DFT results

Crystal, Space group, Case, measured, Theory, Remark, Result
Heusler NbNi2Ga, "Fm-3m, cubic", -, "band gap 0 eV (Heusler, a metal, no gap)", HSEsol, -, calculated VBM–CBM gap 0.00 eV
Mg2PbGePAs3, P1, -, -, r²SCAN, -, average electron effective mass 0.09 m0
Ti3Ta2NbCu3Ru3, Cmm2, -, -, PET-OMat-S (machine-learned potential), -, G_H 69.30 GPa; aggregate Young's modulus Y (VRH) 184.8 GPa; polycrystalline Poisson's ratio ν (Hill average) 0.333; longitudinal sound velocity v_l (polycrystalline) 5.254 km s⁻¹; polycrystalline shear wave velocity 2.627 km s⁻¹; Debye temperature (elastic) 355.4 K
BaPt4Au, P-6m2, -, -, r2SCAN+D3(BJ)-ATM, -, average DOS within approximately ±0.4 eV of the Fermi level 0.628 states/eV per atom; BaPt5–BaAu5 mixing energy (P6/mmm endmembers as reference) -7.920 meV atom⁻¹
CdZnSe2, "P-4m2, tetragonal", +2% isotropic strain within the (001) plane, "unstrained CdZnSe2 (alloy, F-43m): band gap 2.1 eV (experimental value quoted from Adachi's 2009 compilation)", HSE06, -, calculated VBM–CBM gap 1.82 eV
InAl3P3Sb, "Amm2, orthorhombic", -, -, GFN1-xTB (tight binding), -, volume per atom 23.1 A^3/atom
GaB2P3, "P3m1, trigonal", -, -, PBEsol, -, "elastic modulus C44 78.81 GPa; polycrystalline Poisson's ratio ν (Hill average) 0.214; theoretical Vickers hardness (H_v, empirical model) 13.21 GPa; longitudinal sound velocity v_l (polycrystalline) 8.162 km s⁻¹; polycrystalline shear wave velocity 4.925 km s⁻¹; Debye temperature (elastic) 670.5 K"
Pb4SSe2Te, P2/m, "+1.6% biaxial strain in the (001) plane, other dimensions held", -, r²SCAN, without LO-TO splitting, highest-frequency Γ mode without LO–TO splitting 156 1/cm
Hf2MoTl, "Cmmm, orthorhombic", -, -, MS-PBEl, -, calculated VBM–CBM gap 0.00 eV
TiGeO4, "Cmmm, orthorhombic", under 5 GPa pressure, -, r²SCAN, without LO-TO splitting, highest-frequency Γ mode without LO–TO splitting 851 1/cm
HfPtPdCu, "I-4m2, tetragonal", "+2.4% biaxial strain parallel to (001), zero out-of-plane strain", -, MACE-MPA-0 (machine-learned potential), -, lowest zone-center optical phonon frequency (negative if imaginary) 98.39 1/cm
BaSrZnMoO6, F-43m, -, -, SevenNet-0 (machine-learned potential), -, volume per atom 13.5 A^3/atom
copper(II) sulfide, "P6_3mc, hexagonal", +2.4% isotropic strain within the (0001) plane, unstrained CuS (P63/mmc): volume 17.04 Å³/atom (diffraction), r2SCAN+D3(BJ)-ATM, -, volume per atom 17.4 A^3/atom
zinc orthotitanate, "C2/m, monoclinic", -, Zn2TiO4 (P4322): volume 10.81 Å³/atom (diffraction), PBEsol, -, volume per atom 11.1 A^3/atom
AgCa2GaSe4, I-42m, -, -, PBE0, -, volume per atom 30.2 A^3/atom
Mo2H, "I4_1/amd, tetragonal", -, -, LDA, -, formation energy per atom 0.01 eV/atom
LiAgGa2Te4, I-4, "+3.6% uniaxial strain along [110], other dimensions held", -, HSE06, without LO-TO splitting, highest-frequency Γ mode without LO–TO splitting 288 1/cm
full-Heusler MnCo2Al, -, -0.8% isotropic strain within the (001) plane, -, r2SCAN+rVV10, -, volume per atom 11.2 A^3/atom
MnGa2Se4, I-4, -2.4% biaxial strain in the (001) plane, -, mBJ, -, net magnetization 0.71 μB/atom
Ga3P2As, "I-4m2, tetragonal", -3% isotropic strain within the (001) plane, -, SCAN, -, E_strain 17.43 meV atom⁻¹; half-trace of the in-plane stress tensor (compression negative) -4.708 GPa
rhenium nitride tetrachloride, "I4, tetragonal", -, -, r2SCAN+rVV10, without LO-TO splitting, highest-frequency Γ mode without LO–TO splitting 1045 1/cm
CdHgS2, "P-4m2, tetragonal", under 8 GPa pressure, -, Stillinger-Weber (force field), without LO-TO splitting, highest-frequency Γ mode without LO–TO splitting 412 1/cm
MgScNO, "P4/mmm, tetragonal", -2.4% uniaxial deformation along [001], -, HSE06, -, calculated minimum direct energy gap 1.997 eV
CdZn4S3Te2, "R3m, rhombohedral", -, -, PBEsol, -, elastic modulus C13 37.37 GPa; elastic modulus C33 115.5 GPa; elastic modulus C44 19.75 GPa; polycrystalline Poisson's ratio ν (Hill average) 0.320; longitudinal sound velocity v_l (polycrystalline) 4.270 km s⁻¹; polycrystalline shear wave velocity 2.195 km s⁻¹